Crystal  Symmetry  Case  expt.  Functional  Remark  Result
B2 RuSc  Pm-3m  -  -  PET-OMAD-S (machine-learned potential)  without LO-TO splitting  ω_max(Γ) 215 cm⁻¹
AlCuIrRu  P4mm  -  -  PBEsol  -  volume per atom 13.0 Å³ per atom
2H delafossite AlCuO2  -  -  volume 9.99 Å³/atom (diffraction)  AM05  -  volume per atom 10.0 Å³ per atom
CsCl-type AlIr  -  at a pressure of 5 GPa  -  PBEsol  without LO-TO splitting  ω_max(Γ) 308 cm⁻¹